ordered Si₀.₅Ge₀.₅ (space group Cm, No. 8), -1.5% strain applied along the [100] axis by GGA-PBEsol => volume per atom 21.7 A^3/atom
ordered Cd₀.₆Zn₀.₄O (space group R-3m, No. 166), +2% strain applied along the [0001] axis by r2SCAN meta-GGA => volume per atom 11.7 A^3/atom
hexagonal Ge2Sb2Te5 (space group P-3m1), -1% uniaxial strain along [1-100] by rev-vdW-DF2 => volume per atom 30.0 A^3/atom
SnS₂ (space group Ibam, No. 72) by rVV10 => volume per atom 29.2 A^3/atom
Sn2GeSiO8 (space group Pmmm) by GGA-PBE => volume per atom 10.8 A^3/atom
ordered In₀.₅Al₀.₅As₀.₅Sb₀.₅ (space group Pmm2, No. 25), +2.4% strain applied along the [001] axis by MACE-MPA-0+D3(BJ) (machine-learned potential) => volume per atom 28.5 A^3/atom
Hf₂TiGeO₈ (space group P2, No. 3) by GGA-PBEsol => volume per atom 12.4 A^3/atom
CsAu₄Se₃ (space group P4/mmm, No. 123) by DFT-LDA => volume per atom 23.2 A^3/atom
ordered In₀.₅Al₀.₅N (space group P3m1, No. 156), at 6 gigapascals by PBE+D3(BJ) => volume per atom 12.6 A^3/atom
SrPbHf₂O₆ (space group Pmm2, No. 25) by MACE-MPA-0 (machine-learned potential) => volume per atom 14.4 A^3/atom
Sr₂HfRuO₆ (space group P4/mmm, No. 123) by DFT-LDA (remark: doubtful) => volume per atom 12.4 A^3/atom
ordered Ge₀.₅Si₀.₅O₂ (space group C2, No. 5), (001)-plane biaxial strain: +1.6% by MACE-MPA-0 (machine-learned potential) => volume per atom 17.0 A^3/atom
ordered Ti₀.₇₅Zr₀.₂₅N (space group C2/m, No. 12) by GGA-PBEsol => volume per atom 10.0 A^3/atom
NiCuZn₂ (space group Pmmm, No. 47), (010)-plane biaxial strain: +1.2% by vdW-DF-cx => volume per atom 12.0 A^3/atom
Na₂PtH₆ (space group Fm-3m, No. 225) by rVV10 => volume per atom 10.7 A^3/atom
Ruddlesden-Popper Ba2SnO4 (space group I4/mmm), +1.5% biaxial strain in the (110) plane by MACE-MPA-0 (machine-learned potential) => volume per atom 17.4 A^3/atom [observed: unstrained Ba2SnO4 (I4/mmm): volume 16.17 Å³/atom (diffraction)]
Co₃NiSi₈ (space group C2/m, No. 12), (001)-plane biaxial strain: +0.5% by MACE-MPA-0 (machine-learned potential) => volume per atom 13.1 A^3/atom
TiSnSe₂Te₂ (space group Pm, No. 6) by PBE+D3(BJ) => volume per atom 26.7 A^3/atom
Ga₃B₃N₅P (space group P3m1, No. 156) by r²SCAN+rVV10 => volume per atom 9.8 A^3/atom
HfNb5N6 (space group Cmmm) by GGA-PBE => volume per atom 11.0 A^3/atom
fcc Ag by GGA-PBEsol => volume per atom 16.6 A^3/atom [observed: volume 17.05 Å³/atom (293 K, diffraction)]
CoAl₃ (space group Pm-3m, No. 221), -3% strain applied along the [111] axis by GGA-PBEsol => volume per atom 13.1 A^3/atom
ZrSnTe (space group P4/nmm, No. 129) by DFT-LDA => volume per atom 23.2 A^3/atom
ordered In₀.₅Al₀.₅P₀.₅As₀.₅ (space group R3m, No. 160) by SCAN => volume per atom 24.1 A^3/atom
ordered SnSe₀.₄Te₀.₆ (space group R-3m, No. 166) by DFT-LDA => volume per atom 28.2 A^3/atom
löllingite-type RuAs₂, at 8 gigapascals by GGA-PBEsol => volume per atom 15.9 A^3/atom [observed: RuAs2 (Pnnm) at ambient pressure: volume 16.61 Å³/atom (diffraction)]
half-Heusler YNiBi by BLYP => volume per atom 23.6 A^3/atom
Cd₃Zn₃S₅Se (space group Cm, No. 8), (001)-plane biaxial strain: -0.5% by Stillinger-Weber (force field) => volume per atom 22.6 A^3/atom
ordered PbS₀.₅Se₀.₅ (space group P4/nmm, No. 129) by DFT-LDA => volume per atom 26.8 A^3/atom
hexagonal Na3Sb (space group P63/mmc), -0.75% biaxial strain in the (0001) plane by r2SCAN meta-GGA => volume per atom 28.7 A^3/atom [observed: unstrained Na3Sb (P63/mmc): volume 29.48 Å³/atom (diffraction)]
AgCuPdSn (space group R3m), at 9 GPa by PET-OMAD-S (machine-learned potential) => volume per atom 14.9 A^3/atom
SrHCl (space group P6₃/mmc, No. 194) by GGA-PBEsol => volume per atom 19.3 A^3/atom [observed: SrHCl (P4/nmm): volume 19.55 Å³/atom (diffraction)]